We ran PBEsol+DMFT on NaLi2Zr3Rh3Sn3 (Imm2) and found that its maximum long-time d-shell magnetic moment in the paramagnetic phase is 0.010 μ_B and its highest instantaneous on-site magnetic moment of the d electrons is 1.188 μ_B. We ran PET-OMat-S (machine-learned potential) on WPt4 (I4/m) and found that its cell volume per atom is 16 A^3/atom. When PtSe$_2$ (R$\bar{3}$m) (under 0.5 GPa) is calculated with r2SCAN+D3(BJ) (remark: without LO-TO splitting), the highest-frequency Γ mode without LO–TO splitting is 232 cm^-1. When NbAu2 (P6/mmm) is calculated with PBEsol+SOC, the heat of formation is -0.2 eV/atom. We ran HSE06 on GaRh$_2$V (P4/mmm) (remark: doubtful: it includes the strain energy of another functional's geometry) and found that its heat of formation is -0.7 eV/atom. We ran PET-OMat-S (machine-learned potential) on AsInSeZn (R3m) (remark: without LO-TO splitting) and found that its highest-frequency Γ mode without LO–TO splitting is 219 cm^-1. We ran HISS on O$_4$SnZr (Cmmm) (under 4 GPa) (remark: without LO-TO splitting) and found that its highest-frequency Γ mode without LO–TO splitting is 827 cm^-1. When Ge3SiO8 (P2/m) is calculated with PBEsol (remark: without LO-TO splitting), the highest-frequency Γ mode without LO–TO splitting is 862 cm^-1. We ran LDA on Ba$_2$HgNi (R3m) and found that its DOS within ~0.2 eV of E$_F$ is 0.842 states/eV per atom and its mean magnitude of the group velocity on the Fermi surface is 3.162 10⁵ m/s. We ran r2SCAN on Sn6SiO8 (F-43m) (+3.38% shear strain between [110] and [001]) and found that its average nearest-neighbor distance is 1.934 Å, its distance from oxygen to the closest atom in its first coordination shell is 1.631 Å and its maximum distance from O to its first-shell neighbors is 2.105 Å. When fluorite-type PtSn$_2$ (+2.4% (110) biaxial strain) is calculated with HSE06, the DOS within ~0.2 eV of E$_F$ is 0.295 states/eV per atom, the mean magnitude of the group velocity on the Fermi surface is 10.10 10⁵ m/s, the strain energy E$_s$ is 12.22 meV atom⁻¹ and the half-trace of the in-plane stress tensor (compression negative) is 3.683 GPa. Measurements on unstrained CSi (27-layer polytype, R3m) find a volume of 10.34 Å³/atom (diffraction). When 27R-CSi (-1.6% (0001) biaxial strain) is calculated with PBEsol, the cell volume per atom is 10 A^3/atom.